{"compound": "La3O4At", "space_group": "P4/mmm", "method": "hybrid DFT (HSE06)", "calculated energy gap [eV]": 3.9}
{"compound": "Li₂MgGeTe₄", "space_group": "I4̄, No. 82", "method": "DFT (PBEsol)", "E_form [eV per atom]": -0.6}
{"compound": "Y₄Ag₃Hg", "space_group": "P4/mmm, No. 123", "method": "DFT-LDA", "D(E) averaged from about 0.2 eV below to about 0.2 eV above EF [states/eV per atom]": 0.774}
{"compound": "Ni2CuAl", "space_group": "P4/mmm", "method": "WC", "E_form [eV per atom]": -0.4, "experiment": "Ni2CuAl (alloy, Pm-3m): formation enthalpy -155.6 kJ/mol (high-temperature direct reaction calorimetry)"}
{"compound": "TiMo2Ru3", "space_group": "P-6m2", "method": "DFT (r2SCAN)", "cell volume per atom [Å^3/atom]": 15}
{"compound": "PbSnZnSe3", "space_group": "P3m1", "method": "hybrid DFT (HSE06)", "remark": "doubtful: it includes the strain energy of another functional's geometry", "E_form [eV per atom]": -0.5}
{"compound": "Nb2Mo5", "space_group": "C2/m", "system": "-3% biaxial strain in the (001) plane", "method": "DFT (r2SCAN)", "a-axis length [Å]": 9.803, "b-axis length [Å]": 3.094, "c [Å]": 7.312, "mass per unit volume [g/cm³]": 10.07, "mean NN distance [Å]": 2.680, "distance from molybdenum to the closest atom in its first coordination shell [Å]": 2.651}
{"compound": "BaCu₃O₄", "space_group": "Cmmm, No. 65", "system": "+2.25% uniaxial strain along [001]", "method": "MACE-MPA-0 (machine-learned potential)", "E(ε) − E(0) [meV per atom]": 1.546, "uniaxial stress (tension positive) [GPa]": 1.383}
{"compound": "Li₄Au₃Sb", "space_group": "I4/mmm, No. 139", "method": "hybrid DFT (HSE06)", "E_form [eV per atom]": -0.5}
{"compound": "Mg2Al2ZnS6", "space_group": "C2/m", "method": "PET-OMat-S (machine-learned potential)", "bulk modulus K [GPa]": 62}
{"compound": "Ba2AlGeP", "space_group": "P21/m", "method": "DFT (r2SCAN)", "orientationally averaged effective hole mass (harmonic average) [m₀]": 0.249, "Hill-averaged shear modulus GH [GPa]": 15.28, "Young's modulus (Voigt–Reuss–Hill average) [GPa]": 39.38, "Poisson's ratio from the Hill-averaged bulk and shear moduli": 0.288, "longitudinal wave speed cL in a polycrystal [km s⁻¹]": 3.546}
{"compound": "TaVW₆", "space_group": "Cmmm, No. 65", "method": "PBEsol+DMFT", "maximum PM-phase persistent d-shell moment [μB]": 0.081, "maximum instantaneous local moment of a d shell [μB]": 1.786, "quasiparticle mass enhancement 1/Z": 1.036}